* Cd2ScBiO6 (R3): PBEsol volume 13 Å³ per atom
* TaNS (C2/m): r2SCAN+D3(BJ)-ATM volume 19 Å³ per atom
* Ta3Ga (Pm-3n): HSE06 volume 17 Å³ per atom
* aluminum niobate (Cmmm), uniaxially strained by +1.5% along [100]: LDA volume 10 Å³ per atom
* Hf4N (Pm-3m), uniaxially strained by -1.5% along [001]: SCAN+rVV10 volume 17 Å³ per atom
* silver hexafluorophosphate (Fm-3m): PET-MAD-S 1.6 (machine-learned potential) volume 17 Å³ per atom
* Ba2Au3Ga (Pmm2): BEEF-vdW volume 30 Å³ per atom
* Sn2HfSiS2Se6 (Cm): rev-vdW-DF2 volume 25 Å³ per atom
* CaCu4P2 (R-3m): AM05 volume 14 Å³ per atom
* HfRhPtAu (Pmmm): HSE06 volume 16 Å³ per atom
* Na2MgPbSe4 (I-4), at 1 GPa: LDA (remark: doubtful: it relaxed to a cell whose proportions differ from the given one's by over 8%) volume 26 Å³ per atom
* HfZrMoRh (P4mm), at 9 GPa: PBEsol volume 17 Å³ per atom
* B4PAs2Sb (R3m), +0.5% biaxial strain in the (11-20) plane: HSE06 volume 14 Å³ per atom
* tin (Cmce): HSE06 volume 27 Å³ per atom [lab value: Sn (I41/amd): volume = 27.05 Å³/atom (diffraction)]
* Zr3Rh2AuAl3 (P-62m): r²SCAN volume 18 Å³ per atom
* Sn3Pb2SeTe4 (C2/m): r²SCAN volume 32 Å³ per atom
* LiRhS2 (P-3m1): r²SCAN volume 16 Å³ per atom
* Ta2Nb2AsN3 (Pmm2), biaxial ε_∥ = -0.8%, (001) plane: PBEsol volume 12 Å³ per atom
* BeMgSn2As4 (I-42m): PBEsol volume 24 Å³ per atom
* bromellite (beryllium oxide): HISS+SOC volume 7 Å³ per atom [lab value: volume = 6.90 Å³/atom (diffraction)]
* PtAgZn6 (P-6m2): PBEsol volume 14 Å³ per atom
* Pb4CdSTe4 (R-3m), +1.6% biaxial strain in the (0001) plane: PBEsol volume 31 Å³ per atom
* Z-phase NbCrN: MACE-MPA-0 (machine-learned potential) volume 11 Å³ per atom [lab value: volume = 11.36 Å³/atom (diffraction)]
* ZrAuCl6 (P-1), biaxial ε_∥ = -1%, (010) plane: optB88-vdW volume 25 Å³ per atom
* NbPt3 (Pm-3m): PBEsol volume 15 Å³ per atom [lab value: NbPt3 (P21/m): volume = 15.35 Å³/atom (diffraction)]
* Sc3Bi2S (C2/m): SevenNet-l3i5 (machine-learned potential) volume 24 Å³ per atom
* La3CoSn (Pm-3m): HSE06 volume 29 Å³ per atom
* silica (I-42d), uniaxially strained by +3% along [110]: r²SCAN volume 15 Å³ per atom [lab value: unstrained SiO2 (P3121): volume = 12.58 Å³/atom (diffraction)]
* Y2BiTe (R-3m): HSE06 volume 30 Å³ per atom
* LaPd2In (R-3m): PBEsol volume 22 Å³ per atom [lab value: LaPd2In (P63/mmc): volume = 21.84 Å³/atom (293 K, diffraction)]
* ZrCuNi3Ga (R3m): r²SCAN volume 13 Å³ per atom
* rubidium hydrosulfide (P21/m), biaxial ε_∥ = +0.75%, (010) plane: r2SCAN+D3(BJ)-ATM volume 26 Å³ per atom